Calculated properties

compound & symmetry & system & method & remark & result & experimental value \\
\hline
calcium vanadium oxide (Ca$_2$VO$_3$) & Immm & -1.6% uniaxial strain along [010] & HLE16 & - & calculated E$_g$ 1.73 eV & - \\
AsSAt & P2$_1$/m & - & PET-MAD-S 1.6 (machine-learned potential) & doubtful: it relaxed to a cell whose proportions differ from the given one's by over 8% & ΔH$_f$ -0.21 eV atom⁻¹ & - \\
carbon diselenide (CSe$_2$) & R$\bar{3}$c & - & rVV10 & - & volume 28.3 A^3/atom & - \\
Mg$_2$STe & R3m & +4.5% biaxial strain in the (0001) plane, other dimensions held & DFT (LDA) & - & calculated E$_g$ 1.30 eV & - \\
LaTiNO$_2$ & I2$_1$2$_1$2$_1$ & - & HISS & - & calculated E$_g$ 2.76 eV & - \\
intermetallic TaRuNiZn & F$\bar{4}$3m & - & DFT (PBEsol) & - & volume 13.7 A^3/atom & - \\
Ga$_2$AlP$_2$Bi & I$\bar{4}$m2 & - & PET-OMAD-S (machine-learned potential) & - & elastic tensor component C$_{44}$ 40.32 GPa; ν (Hill average) 0.298; longitudinal wave velocity of the polycrystalline aggregate 4.461 km s⁻¹; transverse acoustic velocity v$_T$ in polycrystalline form 2.392 km s⁻¹; Debye temperature from elastic constants 277.5 K & - \\
D019 WIr$_3$ & - & - & BEEF-vdW & - & ΔH$_f$ -0.34 eV atom⁻¹ & - \\
trinickel silicide (Ni$_3$Si) & I4/mmm & - & MACE-MPA-0 (machine-learned potential) & - & structural energy difference relative to the Pm$\bar{3}$m form 24.95 meV/atom & - \\
zirconium disilicide (ZrSi$_2$) & Cmmm & - & DFT (r2SCAN) & - & mass per unit volume 4.810 g/cm³; mean nearest-neighbour distance 2.561 Å; cell parameter a 3.643 Å; lattice parameter b 15.26 Å; unit-cell edge length c 3.662 Å; shortest Zr nearest-neighbor distance 2.711 Å & ZrSi2 (Cmcm): density 4.9 g/cm³ (theoretical density) \\
CsCl-type CoSi & Pm-3m & -2.25% biaxial strain in the (001) plane & DFT (r2SCAN) & without LO-TO splitting & highest-frequency Γ mode without LO–TO splitting 307 cm-1 & unstrained CoSi (P213): highest zone-centre phonon 420 cm⁻¹ (single crystal, infrared reflectivity) \\
Ru2Si3 & I4/mmm & - & rev-vdW-DF2 & - & net magnetization 0.15 μB per atom & - \\
Ba2CrSbO6 & Fm-3m & +0.75% biaxial strain in the (111) plane & hybrid DFT (HSE06) & - & softest optical mode frequency at q = 0 (negative if unstable) 126.6 cm-1 & - \\
intermetallic Ta$_5$Mo$_3$ & Cmmm & - & hybrid DFT (HSE06) & - & volume 17.0 A^3/atom & - \\
Ta4W2Mo3 & P-3m1 & - & MS0 & - & average DOS within approximately ±0.2 eV of the Fermi level 0.543 states/eV per atom & - \\
4H-SiC & P63mc & -2.4% biaxial strain in the (0001) plane & DFT (r2SCAN) & - & volume 9.9 A^3/atom & unstrained SiC (24-layer polytype, R3m): volume 10.37 Å³/atom (diffraction) \\
molybdenum tin oxide (MoSnO$_4$) & P2$_1$3 & +1.5% biaxial strain in the (001) plane & hybrid DFT (HSE06) & - & calculated E$_g$ 3.99 eV & - \\
intermetallic CdRu$_2$Al$_3$ & P4/mmm & - & OFR2 & - & average DOS within approximately ±0.2 eV of the Fermi level 0.257 states/eV per atom & - \\
strontium lithium silicide (SrLiSi) & P6$_3$/mmc & - & DFT (r2SCAN) & - & mass per unit volume 2.712 g/cm³; mean nearest-neighbour distance 2.933 Å; cell parameter a 4.719 Å; unit-cell edge length c 7.788 Å; mean bond length between the Li site and its 3 nearest neighbours 2.725 Å & - \\
sodium terbium oxide (NaTbO$_2$) & I4$_1$/amd & +1% biaxial strain in the (001) plane & DFT (PBEsol) & - & softest optical mode frequency at q = 0 (negative if unstable) 88.40 cm-1 & - \\
wurtzite ZnS & P63mc & -1.6% uniaxial strain along [11-20] & DFT (PBEsol) & - & softest optical mode frequency at q = 0 (negative if unstable) 69.28 cm-1; average lattice thermal conductivity at 300 K 40.80 W/mK; in-plane (⊥ c) lattice thermal conductivity at 300 K 40.54 W/mK; κ$_L$,c(300 K) 41.34 W/mK; isotropic average of the lattice thermal conductivity tensor at 300 K in the absence of isotopic disorder 46.59 W/mK & unstrained ZnS (F-43m): thermal conductivity 27 W/(m K) (m-ZnS grade); unstrained ZnS (wurtzite, P63mc): thermal conductivity 27 W/(m K) (in the basal plane); unstrained ZnS (zincblende, F-43m): thermal conductivity 0.264 W/(cm K) (273 K) \\
intermetallic Au$_2$Cu$_3$AgIn$_2$ & C222 & - & SevenNet-l3i5 (machine-learned potential) & - & volume 16.8 A^3/atom & - \\
HgTeSeS & C2/m & - & RS-DDH & - & calculated E$_g$ 0.83 eV & - \\
NaLiAl2Se4 & I-4 & - & DFT (PBEsol) & without LO-TO splitting & highest-frequency Γ mode without LO–TO splitting 373 cm-1 & - \\